Simulation summary

trigonal Ca1 N2 Zn2 (P-3m1); DFT-HSE06; theoretical band gap 1.95 eV [experimental value: band gap 1.9 eV (crystalline Ca1 N2 Zn2, powder, 300 K, optical absorption)]
trigonal Al1 O6 Te1 Y1 (P312); the Wannier-Mott model (on r2SCAN's masses and permittivity); Wannier-Mott exciton binding energy 0.522 eV; exciton radius in the hydrogenic Wannier-Mott model 4.0 Å
monoclinic Au1 Cu1 I4 (P2/c); DFT-PBE; E_f -0.09 eV/atom
B1 KF; DFT-r2SCAN; E_f -2.93 eV/atom [experimental value: formation enthalpy -567 kJ/mol (298.15 K, National Bureau of Standards evaluated thermochemical data)]
rhombohedral F6 Na1 P1 (R-3); DFT-HSE06; mean atomic volume 14.3 Å³/atom [experimental value: F6 Na1 P1 (Fm-3m): volume 13.79 Å³/atom (diffraction)]
anti-Ruddlesden–Popper Ca4As2O; r2SCAN+rVV10; mass density 3.46 g/cm³; energy relative to competing phases -54 meV per atom; cohesive energy per atom 4.53 eV/atom
rhombohedral Bi1 Li5 Mg1 Pb1 (R3m); DFT-HSE06; E_f -0.48 eV/atom
Li2Ca (P63/mmc); DFT-r2SCAN; E_f 0.06 eV/atom
orthorhombic As1 K1 O2 (Pbcm); DFT-PBE; E_f -1.54 eV/atom
rhombohedral I2 La3 Te4 Th2 (R-3m); vdW-DF3-opt2; magnetization M 0.00 μB per atom
antiperovskite La3SnC; DFT-r2SCAN; mean atomic volume 28.5 Å³/atom
tetragonal H6 Ni1 Sr2 (I4/mmm); DFT-r2SCAN; mean atomic volume 10.8 Å³/atom
triclinic Cu2 O6 Tc1 Zn1 (P-1); DFT-r2SCAN; largest site-resolved magnetic moment 0.64 Bohr magnetons; volume magnetization μ_0M 0.10 T; absolute value of the spin polarization at E_F 100 %
Cs2BaSnI6 (P4/mmm); HSEsol; mean atomic volume 52.7 Å³/atom
trigonal Rb2 S6 Sn1 Y2 (P-31m); DFT-r2SCAN; mass density 3.46 g/cm³; energy relative to competing phases 43 meV per atom; cohesive energy per atom 4.46 eV/atom
scheelite-type NaIO4 (I41/a); diffusion Monte Carlo on cohesion (with LDA's fixed nodes); diffusion Monte Carlo cohesive energy 2.87 eV/atom
hexagonal C1 N1 Re1 (P63mc); DFT-HSE06; theoretical direct band gap 1.24 eV
monoclinic B2 Rh7 (C2/m); DFT-r2SCAN; mass density 11.21 g/cm³; energy relative to competing phases 39 meV per atom; cohesive energy per atom 5.77 eV/atom; density of states at the Fermi energy 1.15 per eV per atom
monoclinic Mo2 Rb5 S10 Sc3 (C2/m); DFT-r2SCAN; magnetization M 0.00 μB per atom
tetragonal Cs2 F5 K1 Pb1 (I4mm); DFT-HSE06; theoretical band gap 5.86 eV
orthorhombic Co1 Fe2 S6 (Pnnm); r2SCAN+rVV10; largest site-resolved magnetic moment 1.00 Bohr magnetons; volume magnetization μ_0M 0.09 T; absolute value of the spin polarization at E_F 100 %; magnetic energy difference ΔE = E_other − E_FM (lowest-energy other order) 21.7 meV per magnetic atom
Y2CoRu3Si4 (P-4m2); DFT-r2SCAN; mean atomic volume 16.1 Å³/atom
triclinic As2 Fe2 O7 (P1); DFT-r2SCAN; mean atomic volume 15.0 Å³/atom
trigonal Eu1 P2 Zn2 (P-3m1); r2SCAN+rVV10; magnetization M 1.40 μB per atom [experimental value: saturation moment per atom 1.4 μB (trigonal anti-La2O3 (CaAl2Si2) type, single crystal, in a saturating field, magnetisation versus field)]
cubic Bi1 Ti3 (Pm-3n); DFT-PBE; magnetization M 0.00 μB per atom
cubic Ga2 Se4 Zn1 (Fd-3m); HSE06+D3; magnetization M 0.00 μB per atom
monoclinic Na2 Ni1 O6 Os1 (P21/c); r2SCAN+rVV10; mean atomic volume 10.5 Å³/atom
kyawthuite (BiSbO4); DFT-r2SCAN; mass density 8.31 g/cm³; cohesive energy per atom 4.21 eV/atom
hexagonal Be1 Ca2 Rh3 (P63/mmc); DFT-r2SCAN; mean atomic volume 16.6 Å³/atom
tetragonal Mg2 Pt1 Zr7 (P4/mmm); DFT-r2SCAN; magnetization M 0.00 μB per atom
trigonal Ba1 Na1 O4 V1 (P-3m1); r2SCAN+U; mass density 4.14 g/cm³
rhombohedral B6 S1 (R-3m); DFT-r2SCAN; bulk modulus B 195 GPa; shear modulus 153 GPa; modulus of elasticity 364 GPa